DFT results

Crystal  Symmetry  System  measured  Theory  Remark  Calculated smallest direct gap [eV]
Pb3WO5BrCl  Cmcm  under biaxial strain of -3% in the (010) plane, other dimensions fixed  -  PBEsol0  -  4.251
WMoS4  P-6m2  biaxially strained by -2% in the (0001) plane  unstrained WMoS4 (alloy, P63/mmc): smallest direct gap 1.85 eV (photoluminescence)  HSE06@PBE  -  2.519
rock-salt GeTe  -  -  -  HSE06 hybrid DFT  doubtful: the step to a band edge, which was taken from another method's bands, may not hold here  0.344
GaAlN2  P3m1  -  -  PBE+D2  -  2.764